{"formula": "Sn2GeSi5", "sg": "Pm", "case": "+4.5% biaxial strain in the (100) plane", "xc": "DFT (r2SCAN)", "lattice constant a [angstrom]": 6.951, "b lattice parameter [angstrom]": 4.245, "c-axis lattice parameter [angstrom]": 7.383, "ρ [g/cc]": 3.671, "mean NN distance [angstrom]": 2.471, "shortest bond length from Si to its first coordination sphere [angstrom]": 2.390}
{"formula": "tetragonal LuNbO4", "sg": "P-4m2, No. 115", "xc": "PET-MAD-S 1.6 (machine-learned potential)", "V/N [Å³ per atom]": 11}
{"formula": "trigonal CrPCl", "sg": "P3m1, No. 156", "xc": "rev-vdW-DF2", "formation enthalpy [eV atom⁻¹]": -0.4}
{"formula": "trigonal ordered MoS1.5Se0.5", "sg": "P3m1, No. 156", "case": "-1% axial strain in the [1-100] direction", "xc": "PBE+D3(BJ)", "V/N [Å³ per atom]": 18}
{"formula": "orthorhombic MnCoNi2", "sg": "Pmmm, No. 47", "xc": "LDA (VWN)", "net magnetization [μB/atom]": 0.0}
{"formula": "HfPdS4", "sg": "P2/m", "xc": "rVV10", "compression modulus [GPa]": 41}
{"formula": "hexagonal PdMnSi", "sg": "P-62m, No. 189", "xc": "PET-OMat-S (machine-learned potential)", "modulus of rigidity (Hill average) [GPa]": 49.07, "Young's modulus E in the Hill approximation [GPa]": 131.9, "C11 [GPa]": 188.9, "C12 [GPa]": 118.8, "C13 [GPa]": 115.5, "C33 [GPa]": 192.5}
{"formula": "hexagonal CuAl", "sg": "P-6m2, No. 187", "case": "-0.75% axial strain in the [0001] direction", "xc": "DFT-LDA", "DOS near EF (about ±0.2 eV) [states/eV per atom]": 0.224, "⟨vF⟩ [10⁵ m/s]": 8.626, "strain energy [meV per atom]": 0.517, "uniaxial tensile stress (negative in compression) [GPa]": -1.860}
{"formula": "orthorhombic Fe2RuPd2Ni3", "sg": "Pmm2, No. 25", "xc": "PET-OMat-S (machine-learned potential)", "modulus of rigidity (Hill average) [GPa]": 83.23, "Young's modulus E in the Hill approximation [GPa]": 209.6}
{"formula": "cubic K2CuSbCl6", "sg": "Fm-3m, No. 225", "xc": "HSE03", "computed minimum direct band gap [eV]": 2.697}
{"formula": "cubic Sc3SnGe", "sg": "Pm-3m, No. 221", "xc": "DFT (PBEsol)", "V/N [Å³ per atom]": 24}
{"formula": "monoclinic HfPtS4", "sg": "C2/m, No. 12", "xc": "PBE+D3(BJ)", "formation enthalpy [eV atom⁻¹]": -1.0}
{"formula": "rhombohedral ordered Sn0.1Si0.4Ge0.5", "sg": "R3m, No. 160", "xc": "PET-OMat-S (machine-learned potential)", "formation enthalpy [eV atom⁻¹]": 0.1}
{"formula": "trigonal BeCdZnS3", "sg": "P3m1, No. 156", "xc": "DFT (PBE)", "hole effective mass (harmonic mean over directions) [m0]": 0.507, "modulus of rigidity (Hill average) [GPa]": 27.97, "Young's modulus E in the Hill approximation [GPa]": 73.59, "C11 [GPa]": 99.58, "C12 [GPa]": 44.90}
{"formula": "Nb5S8", "case": "2D form", "xc": "RPBE", "remark": "doubtful", "DOS near EF (about ±0.2 eV) [states/eV per atom]": 0.358}
{"formula": "trigonal ScCu2GaO4", "sg": "P-3m1, No. 164", "case": "lattice fixed to that of ScCu2InO4", "xc": "PBE0", "computed minimum direct band gap [eV]": 3.333}
{"formula": "monoclinic Zn3CdS2SeTe", "sg": "Cm, No. 8", "case": "under biaxial strain of +1.5% in the (001) plane, other dimensions fixed", "xc": "HSE06@PBE", "computed minimum direct band gap [eV]": 1.213}
{"formula": "tetragonal Pb3Mo2O7", "sg": "I4/mmm, No. 139", "xc": "DFT (r2SCAN)", "formation enthalpy [eV atom⁻¹]": -1.6}
{"formula": "CdZn2PAs", "sg": "P4mm", "xc": "PET-OMat-S (machine-learned potential)", "V/N [Å³ per atom]": 22}
{"formula": "tetragonal InSi2VO8", "sg": "I-4m2, No. 119", "xc": "vdW-DF-C09", "hole effective mass (harmonic mean over directions) [m0]": 2.070}
{"formula": "trigonal WMoS3Se", "sg": "P3m1, No. 156", "xc": "DFT (PBE)", "computed minimum direct band gap [eV]": 0.984}
{"formula": "tetragonal ordered W0.75Mo0.25Se3", "sg": "P4, No. 75", "xc": "PBE+D3(BJ)", "V/N [Å³ per atom]": 28}
{"formula": "orthorhombic TiNbGe2", "sg": "Cmmm, No. 65", "case": "strained +1.2% in shear between [010] and [001]", "xc": "DFT (PBEsol)", "DOS near EF (about ±0.2 eV) [states/eV per atom]": 0.534, "strain energy [meV per atom]": 0.230, "shear component of the stress tensor [GPa]": 0.405}
{"formula": "cubic Ga4C", "sg": "P-43m, No. 215", "xc": "DFT-LDA", "V/N [Å³ per atom]": 15}
{"formula": "LaLuO3", "sg": "P3m1", "case": "-0.8% uniaxial strain along [0001]", "experiment": "LaLuO3 (Pnma): optical gap = 5.6 eV (at an unstated temperature, on a single crystal)", "xc": "DFT (PBE)", "computed E_gap [eV]": 4.2}
{"formula": "Cs2CuF6", "sg": "Fm-3m", "case": "-1% uniaxial strain along [111]", "experiment": "unstrained Cs2CuF6 (Fm-3m): volume = 19.41 Å³/atom (diffraction)", "xc": "vdW-DF-cx", "remark": "doubtful", "V/N [Å³ per atom]": 18}
{"formula": "rhombohedral NbSTe", "sg": "R3m, No. 160", "xc": "MACE-MPA-0 (machine-learned potential)", "remark": "doubtful: it includes the strain energy of another functional's geometry", "formation enthalpy [eV atom⁻¹]": -0.7}
{"formula": "trigonal Zn2Hg4S3Te3", "sg": "P3m1, No. 156", "xc": "DFT (PBEsol)", "ρ [g/cc]": 7.066, "mean NN distance [angstrom]": 2.568, "lattice constant a [angstrom]": 4.247, "c-axis lattice parameter [angstrom]": 21.25, "average of the 4 shortest interatomic distances from the Zn site [angstrom]": 2.505}
{"formula": "hexagonal ordered PdSe0.5Te0.5", "sg": "P-6m2, No. 187", "case": "+1% biaxial strain parallel to (0001)", "xc": "DFT (PBE)", "lowest zone-center optical phonon frequency (negative if imaginary) [cm⁻¹]": 67.78}
{"formula": "monoclinic AgCrZrSe4", "sg": "P2/m, No. 10", "xc": "DFT (PBEsol)", "highest spin magnetic moment among all atomic sites [μ_B]": 2.926}
{"formula": "orthorhombic HfTiSnSiO8", "sg": "Pmmm, No. 47", "xc": "DFT (PBEsol)", "electron band mass [m0]": 0.81}
{"formula": "orthorhombic PbHfSi2O8", "sg": "Imm2, No. 44", "xc": "DFT (PBEsol)", "formation enthalpy [eV atom⁻¹]": -2.3}